Compound; Symmetry; Case; Functional; Remark; Result; experiment
fluorite-type CoSi2; Fm-3m; +1.2% uniaxial strain along [111]; CHGNet 0.3.0 (machine-learned potential); -; cell volume per atom 12.9 Å³/atom; unstrained CoSi2 (Fm-3m): volume = 12.87 Å³/atom (diffraction)
BaSnF6; R-3; -; DFT (PBE); doubtful; cell volume per atom 23.1 Å³/atom; -
CaMnSnO4; Imma; +1% uniaxial strain along [100]; DFT (PBE); -; net spin moment 0.71 Bohr magnetons per atom; -
ScRuP; P-62m; -1% biaxial strain in the (0001) plane; DFT (PBE); -; out-of-plane strain ε⊥ for the (0001) orientation 0.818 %; -
FeCoPdNi; Pmmm; -; PET-OMat-S (machine-learned potential); -; cell volume per atom 12.3 Å³/atom; -
Sc2InN3; P-3m1; -; TPSS; -; theoretical band gap Eg 1.08 eV; -
In3GaP3Sb; Pm; -1% uniaxial strain along [010]; DFT (PBEsol); -; "strain energy 0.726 meV atom⁻¹; axial stress under uniaxial loading (tensile positive) -0.848 GPa"; -
PbMgZr2O6; P4/mmm; -; MACE-MPA-0 (machine-learned potential); -; lowest zone-center optical phonon frequency (negative if imaginary) -213.3 1/cm; -
Ga2PBr; -; 2D slab; rSCAN; doubtful; WF 5.52 eV; -
Ni3Sn2Bi2; Cm; +1% uniaxial strain along [100]; DFT (PBEsol); -; theoretical band gap Eg 0.00 eV; -
RuNiGe2; P21/m; -2.4% biaxial strain in the (001) plane; DFT (PBEsol); -; "longest Ni–neighbour distance in the first coordination sphere 2.572 Å; out-of-plane strain ε⊥ for the (001) orientation 2.729 %"; -
NbMnB4; Pmmm; -3% uniaxial strain along [010]; DFT (PBEsol); -; "longest Mn–neighbour distance in the first coordination sphere 2.325 Å; mean lateral strain ε_lat 0.636 %"; -
InGaN2; Pmn21; -; LAK; -; theoretical direct band gap 1.008 eV; In0.5Ga0.5N (alloy, wurtzite, P63mc): band gap = 1.75 eV (film, 295 K, optical absorption)
MgZnO2; P3m1; -4.5% biaxial strain in the (0001) plane; GW (G₀W₀@PBE); -; theoretical direct band gap 3.545 eV; MgZnO2 (alloy, P63mc): band gap = 4.5 eV (film)
In2Ga2P3Sb; Cmm2; Ima2 order; DFT (PBE); doubtful: it includes the strain energy of another functional's geometry; formation energy -0.21 eV per atom; -
NiMn; P4/mmm; -; DFT (PBE); -; net spin moment 0.00 Bohr magnetons per atom; -